{"compound": "TiTa2Ru intermetallic", "space_group": "F-43m, No. 216", "system": "at 9 GPa", "method": "DFT-r2SCAN", "N(E) within ~0.2 eV of E_F [states/eV per atom]": 0.954, "average v_F [10⁵ m/s]": 4.790}
{"compound": "Cu2Al2SO3", "space_group": "Pm", "method": "DFT-PBEsol", "remark": "doubtful: the cell and its end members may not have kept one structure", "CuAlO2–CuAlS2 mixing energy (R-3m endmembers as reference) [meV per atom]": 165.6}
{"compound": "tantalum tungsten molybdenum silicide TaWMo2Si8", "space_group": "Pmmm, No. 47", "method": "r2SCAN+SOC", "V/N [Å³ per atom]": 13.6}
{"compound": "barium calcium yttrium oxide BaCaY4O8", "space_group": "F-43m, No. 216", "method": "DFT (LDA)", "effective mass of electrons [m₀]": 0.45}
{"compound": "lanthanum iridium oxide La6IrO12", "space_group": "R-3, No. 148", "system": "+1.6% [0001] uniaxial strain", "method": "r2SCAN+D3(BJ)-ATM", "V/N [Å³ per atom]": 16.0}
{"compound": "KAgCu2Br4", "space_group": "I222", "method": "DFT (LDA)", "effective mass of electrons [m₀]": 0.44}
{"compound": "Ca3TaO4", "space_group": "P2/c", "method": "DFT-PBEsol", "N(E) within ~0.4 eV of E_F [states/eV per atom]": 0.157}
{"compound": "EuZnSi", "space_group": "P63/mmc", "method": "DFT-PBEsol", "magnetization M [μB/atom]": 2.33}
{"compound": "tungsten hafnium molybdenum oxide WHfMoO6", "space_group": "P312, No. 149", "method": "HISS", "largest atomic spin magnetic moment [Bohr magnetons]": 1.895}
{"compound": "delafossite ScCuO2", "space_group": "R-3m, No. 166", "system": "-1.6% [1-100] uniaxial strain", "method": "DFT-PBEsol", "E(ε) − E(0) [meV per atom]": 1.815, "σ_uniaxial (tensile > 0) [GPa]": -2.896}
{"compound": "CsCl-type CsI", "space_group": "Pm-3m", "method": "DFT-r2SCAN", "theoretical band-gap energy [eV]": 4.49, "measured": "band gap 6.3 eV (B2 (CsCl-type))"}
{"compound": "VCu", "space_group": "Cmmm", "method": "DFT-PBEsol", "V/N [Å³ per atom]": 12.3}
{"compound": "SrCu2Sn2 intermetallic", "space_group": "C2/m, No. 12", "method": "WC", "remark": "without LO-TO splitting", "highest optical phonon frequency at Γ [cm^-1]": 217}
{"compound": "zirconium titanium hafnium nitride ZrTi4HfN6", "space_group": "P3m1, No. 156", "method": "optB88-vdW", "N(E) within ~0.4 eV of E_F [states/eV per atom]": 0.403}
{"compound": "Si7C", "space_group": "Pm, No. 6", "method": "MACE-MPA-0 (machine-learned potential)", "remark": "without LO-TO splitting", "highest optical phonon frequency at Γ [cm^-1]": 515}
{"compound": "gallium sulfide Ga2S5", "space_group": "I4/m, No. 87", "method": "DFT-r2SCAN", "remark": "doubtful", "effective mass of electrons [m₀]": 0.35}
{"compound": "CdB2GeO6", "space_group": "R-3", "method": "DFT-r2SCAN", "theoretical band-gap energy [eV]": 4.23}
{"compound": "InAl3P3Bi", "space_group": "P3m1, No. 156", "system": "at 4.5 GPa", "method": "N12", "V/N [Å³ per atom]": 22.2}
{"compound": "hafnium palladium silicide HfPdSi", "space_group": "Pnma, No. 62", "method": "SOGGA", "V/N [Å³ per atom]": 15.6, "measured": "volume 16.05 Å³/atom (diffraction)"}
{"compound": "tetragonal scheelite BiVO4", "system": "+1% [001] uniaxial strain", "method": "DFT-PBEsol", "theoretical band-gap energy [eV]": 2.12}
{"compound": "strontium copper oxide SrCu2O2", "space_group": "I4_1/amd, No. 141", "method": "PET-OMAD-S (machine-learned potential)", "isotropic average of the lattice thermal conductivity tensor at 300 K [W/m-K]": 1.543, "in-plane (⊥ c) lattice thermal conductivity at 300 K [W/m-K]": 1.491, "lattice thermal conductivity κ_L along c at 300 K [W/m-K]": 1.647, "isotopically pure lattice thermal conductivity κ_pure at 300 K, averaged over x, y and z [W/m-K]": 1.546}
{"compound": "Ag2CdSnSe3S", "space_group": "Pm, No. 6", "method": "DFT-HSE06", "remark": "doubtful: this method may have relaxed the cell to another structure than the given one", "V/N [Å³ per atom]": 28.6}
{"compound": "LaV2Si2C", "space_group": "P4/mmm, No. 123", "method": "r2SCAN+SOC", "V/N [Å³ per atom]": 15.4}
{"compound": "cadmium mercury zinc telluride CdHg2Zn2Te5", "space_group": "R3m, No. 160", "method": "Stillinger-Weber (force field)", "bulk modulus [GPa]": 47}